Formula, Space group, Theory, Result, experiment
Cu2MnInS4, I-42m, r²SCAN, magnetization 0.29 T; Fermi-level spin polarization 100 %, -
Ba2AmTaO6, R-3, r²SCAN, magnetization 0.45 T, -
Fe2MnGe, "P4/mmm, #123", r²SCAN, magnetization 1.76 T; Fermi-level spin polarization -24 %, "Fe2MnGe (hexagonal DO19, P63/mmc): saturation moment per atom 1.212 μB (5 K, vibrating sample magnetometry)"
Eu(SCN)2, "C2/c, #15", r²SCAN, magnetization 0.63 T, -
K2Pu2VS6, "C2/m, #12", r²SCAN+rVV10, magnetization 0.45 T; Fermi-level spin polarization 100 %, -
MnNi14Ir, Amm2, r²SCAN, magnetization 0.93 T; Fermi-level spin polarization -65 %, -
K9Fe2O7, P213, r²SCAN+U, magnetization 0.32 T, -
La12Ni6O25, "C222, #21", r²SCAN+U, magnetization 0.071 T; Fermi-level spin polarization 25 %, -
FeCoRhPt, I-4m2, r²SCAN, magnetization 1.44 T; Fermi-level spin polarization -45 %, -
CeGa2Al2, "I4/mmm, #139", r²SCAN, magnetization 0.14 T; Fermi-level spin polarization 6 %, -
Ba2MnIr3O12, R-3m, r²SCAN, magnetization 0.096 T; Fermi-level spin polarization -83 %, -
C16H12CoN2O4, "Cc, #9", r²SCAN+rVV10, magnetization 0.095 T, -
Fe2AlSi, "P4/mmm, #123", r²SCAN, magnetization 0.11 T; Fermi-level spin polarization -63 %, -
Eu3Rh8B6, Fmmm, r²SCAN, magnetization 1.01 T; Fermi-level spin polarization 55 %, -
Hf2TaCo, "P4/mmm, #123", r²SCAN, magnetization 0.15 T; Fermi-level spin polarization 3 %, -
NaLi2PuCl8, "P-1, #2", r²SCAN+rVV10, magnetization 0.12 T, -